First-principles data

formula, space group, case, theory, remark, result, expt.
Ge8SSe5Te2, Pm, -, DFT (r2SCAN), -, calculated smallest direct gap 0.817 eV, -
AlGaIn2S6, P-6m2, under 0.5 GPa pressure, DFT (PBE), -, change in volume -0.643 %, -
TiVO3, R3c, -, DFT (PBE), -, magnetic moment 0.00 μB/atom, -
Al5GaO12W, P1, -, SevenNet-l3i5 (machine-learned potential), -, shear modulus (Hill average) 90.36 GPa; Young's modulus (Hill average) 235.1 GPa, -
O4ScTa, Pnc2, -1.6% [001] uniaxial strain, DFT (PBEsol), -, volume 11.5 Å³/atom, -
Mo3Nb, Cmmm, -, DFT (PBEsol), -, density of states within about 0.2 eV of the Fermi level 0.501 states/eV per atom; mean Fermi velocity 7.172 10⁵ m/s; shear modulus (Hill average) 109.9 GPa; Young's modulus (Hill average) 288.4 GPa; Poisson's ratio (Hill average) 0.312; longitudinal speed of sound in a polycrystal 6.343 km/s, -
GeS, -, "nanosheet, in-plane strain: +0.5%, biaxial", PBEsol+D3(BJ), doubtful: it relaxed to a cell whose proportions differ from the given one's by over 8%, calculated band gap 1.41 eV, -
ordered In0.5Ga0.5S, P-3m1, -, PBE+D3(BJ), doubtful, static dielectric constant 9.5, -
Ge4Si3Ta, P-43m, -, DFT (PBEsol), -, bulk modulus 78 GPa, -
BiGeS7Sb3, P3m1, -, r²SCAN+rVV10, -, volume 23.9 Å³/atom, -
TaTe2, P63/mmc, -, r²SCAN+rVV10, -, density of states within about 0.2 eV of the Fermi level 0.843 states/eV per atom, -
alpha-AlLiO2, -, +0.5% [0001] uniaxial strain, PET-OMat-S (machine-learned potential), -, volume 8.3 Å³/atom, "unstrained AlLiO2 (P41212): volume 10.43 Å³/atom (345 K, diffraction)"
Ge2N2O, Cmc21, -, DFT (PBEsol), -, calculated smallest direct gap 2.905 eV, -
Ta3AlC2, P63/mmc, -3% uniaxial strain along [0001], MACE-MPA-0 (machine-learned potential), -, volume 13.0 Å³/atom, "unstrained Ta3AlC2 (P63/mmc): volume 13.32 Å³/atom (293 K, diffraction)"
Si2GeSn, P-4m2, +0.5% biaxial strain in the (110) plane, GFN1-xTB (tight binding), -, lowest optical phonon at the zone centre (negative if imaginary) 39.21 cm⁻¹, -
GaInPSb, R3m, -1.6% [0001] uniaxial strain, revPBE+D3, -, volume 27.2 Å³/atom, -